{"formula": "CSi", "sg": "P3m1", "case": "+3% [11-20] uniaxial strain", "xc": "HISS", "volume [Å³ per atom]": 10.3, "experimental value": "unstrained CSi (51-layer polytype, R3m): volume 10.34 Å³/atom (diffraction)"}
{"formula": "Sc2MnAgC (scandium manganese silver carbide)", "sg": "P4/mmm", "xc": "DFT-PBEsol", "volume [Å³ per atom]": 15.5}
{"formula": "BaMgAs2 (barium magnesium arsenide)", "sg": "P-6m2", "xc": "SevenNet-0 (machine-learned potential)", "volume [Å³ per atom]": 28.4}
{"formula": "antifluorite K2S", "case": "+2% [111] uniaxial strain", "xc": "DFT-PBEsol", "volume [Å³ per atom]": 33.3, "experimental value": "unstrained K2S (Fm-3m): volume 33.65 Å³/atom (diffraction)"}
{"formula": "Cs2CdSnI6 (cesium cadmium tin iodide)", "sg": "Fm-3m", "xc": "PBEsol+D3", "volume [Å³ per atom]": 42.6}
{"formula": "WMoSn", "sg": "I4/mmm", "case": "+0.5% biaxial strain in the (001) plane", "xc": "DFT-PBEsol", "volume [Å³ per atom]": 18.5}
{"formula": "InAsS4", "sg": "I-4", "xc": "DFT-r2SCAN", "volume [Å³ per atom]": 26.3}
{"formula": "Sc2MgSi2 (scandium magnesium silicide)", "sg": "P4/mbm", "xc": "r2SCAN+rVV10", "volume [Å³ per atom]": 18.6}
{"formula": "Sr2LuAsO6", "sg": "Fm-3m", "xc": "mBEEF", "volume [Å³ per atom]": 12.8}
{"formula": "Nb2ZnC", "sg": "P63/mmc", "xc": "DFT-HSE06", "volume [Å³ per atom]": 14.5}
{"formula": "Cd3Zn2Se2Te3", "sg": "Imm2", "case": "-2% biaxial strain in the (010) plane", "xc": "Stillinger-Weber (force field)", "volume [Å³ per atom]": 28.4}
{"formula": "intermetallic LaY4Ag", "sg": "P4/mmm", "xc": "SG4", "volume [Å³ per atom]": 29.3}
{"formula": "SrPbP (strontium lead phosphide)", "sg": "P4/nmm", "case": "at 3 GPa", "xc": "PET-MAD-S 1.6 (machine-learned potential)", "volume [Å³ per atom]": 28.3}
{"formula": "AtSSb", "sg": "P21/m", "xc": "HSE03", "volume [Å³ per atom]": 38.4}
{"formula": "CaO2 (calcium oxide)", "sg": "Cmcm", "xc": "TM", "volume [Å³ per atom]": 13.8}
{"formula": "Ba2CaWO6", "sg": "Fm-3m", "xc": "BEEF-vdW", "volume [Å³ per atom]": 15.4, "experimental value": "Ba2CaWO6 (I4/m): volume 14.76 Å³/atom (diffraction)"}